First-principles data

| Compound | Space group | Functional | Calculated bandgap [eV] | lab value |
|---|---|---|---|---|
| orthorhombic LuSI | Pmmn | HSE06+D3 | 3.29 | - |
| trigonal Y2CBr2 | P-3m1 | G0W0 with spin-orbit coupling | 1.74 | - |
| rhombohedral Sr2NaIO6 | R-3 | r2SCAN+rVV10 | 3.63 | - |
| monoclinic TaSeF3 | Cc | r2SCAN+rVV10 | 2.31 | - |
| hexagonal SnEu2Cl6 | P-62m | r2SCAN | 0.99 | - |
| hexagonal AlInS3 | P61 | r2SCAN+rVV10 | 2.86 | - |
| monoclinic BiKO2 | C2/c | G0W0 with spin-orbit coupling | 3.19 | - |
| orthorhombic AgAsS2 | Cmc21 | HSE06 | 1.31 | AgAsS2 (phase not stated): band gap 1.95 eV |
| tetragonal BiPbO2Cl | I4mm | HSE06 | 2.80 | BiPbO2Cl (alloy, I4/mmm): band gap 2.55 eV (optical absorption edge) |
| Cs2CeI6 | Fm-3m | HSE06 | 1.79 | - |
| Ge3As2Te6 | R-3m | GW (G0W0 from r2SCAN) | 0.26 | - |
| rhombohedral CsCN | R3m | HSE06 | 6.17 | - |